According to rVV10, rhombohedral C (#166) (uniaxial strain ∥ [0001]: -0.5%) has an atomic volume of 9.0 A^3/atom. Measurements on unstrained C (Fd-3m) find a volume of 5.67 Å³/atom (323 K, diffraction). At the r2SCAN level, tetragonal In₃GaSb₄ (#121) (uniaxial strain ∥ [110]: -2%) shows an atomic volume of 33.2 A^3/atom.